Compound & Space group & System & experiment & Theory & Remark & Result \\
\hline
CdCo$_{2}$Dy$_{2}$ & Pbam & - & - & DFT-PBE & - & volume 19.8 Å³/atom \\
Sn$_{2}$SSe & Pmn2$_{1}$ & - & - & rVV10 & without LO-TO splitting & highest phonon wavenumber at q = 0 (without LO–TO splitting) 242 cm^-1 \\
SnSi2O6 & C222 & - & - & DFT (LDA) & - & electron band mass 0.63 m0 \\
NiMn$_{3}$Li$_{4}$O$_{8}$ & C2/m & - & - & PBE+U & - & unit cell dimension a 10.13 Å; length of lattice vector b 5.989 Å; c lattice constant 6.003 Å; angle between the a and c axes of the conventional cell 125.8 deg \\
SnLiTeSe & R3m & - & - & PET-OMat-S (machine-learned potential) & - & formation energy from the elements -0.60 eV/atom \\
tetragonal CsO$_{2}$ & - & at p = 4 GPa & - & DFT-PBEsol & - & near-Fermi-level density of states (DOS, window half-width ≈ 0.2 eV) 2.005 states/eV per atom; mean Fermi velocity ⟨v$_{F}$⟩ 1.180 10⁵ m/s \\
Fe2PtPd & Cmmm & at 6 GPa & - & DFT-PBEsol & - & near-Fermi-level density of states (DOS, window half-width ≈ 0.2 eV) 0.623 states/eV per atom; mean Fermi velocity ⟨v$_{F}$⟩ 4.472 10⁵ m/s; spin polarisation near the Fermi level -41.19 %; highest spin magnetic moment among all atomic sites 2.797 Bohr magnetons \\
ZnSiN$_{2}$ & P3m1 & at p = 3 GPa & - & DFT (LDA) & without LO-TO splitting & highest phonon wavenumber at q = 0 (without LO–TO splitting) 1032 cm^-1 \\
In3GaSe4 & P3m1 & -1% uniaxial strain along [1-100] & - & PBE+D3(BJ) & - & unit cell dimension a 3.936 Å; c lattice constant 16.63 Å; volumetric mass density 5.399 g/cc; average nearest-neighbor distance 2.610 Å; min. In–1NN distance 2.626 Å; d$_{max}$ from In to its first coordination shell 2.789 Å \\
GaYN$_{2}$ & P-4m2 & - & - & DFT (LDA) & - & electron band mass 0.23 m0 \\
RhTe$_{2}$ & Pnnm & +1% [010] uniaxial strain, lateral dimensions fixed & - & PET-OMat-S (machine-learned potential) & - & ΔE vs. the undeformed cell 1.117 meV atom⁻¹; uniaxial stress (tension positive) 1.433 GPa \\
Pb2SnTiO6 & Pmm2 & +6.75% shear strain between [100] and [001] & - & DFT-PBEsol & - & ΔE vs. the undeformed cell 8.265 meV atom⁻¹; shear stress 2.799 GPa \\
theta-Al$_{2}$O$_{3}$ & - & - & Al2O3 (α, R-3c): band gap = 8.7 eV (single crystal) & DFT (LDA) & - & theoretical min. direct gap 4.638 eV \\
Ta$_{2}$SrLi$_{2}$O$_{7}$ & I4/mmm & (001)-plane biaxial strain: +1.2% & Ta2SrLi2O7 (Cmcm): optical gap = 3.9 eV (roughly, at an unstated temperature, by diffuse reflectance, on a powder) & AM05 & - & theoretical min. direct gap 2.513 eV \\
AuScTe2 & P4/mmm & - & - & DFT-PBE & - & volumetric mass density 8.899 g/cc; average nearest-neighbor distance 3.118 Å; unit cell dimension a 4.925 Å; c lattice constant 3.825 Å; mean distance d$_{avg}$ of the 4 nearest atoms from the Sc site 3.117 Å \\
AlGa$_{2}$As$_{3}$ & P3m1 & - & - & DFT-HSE06 & - & theoretical E$_{g}$ 1.34 eV \\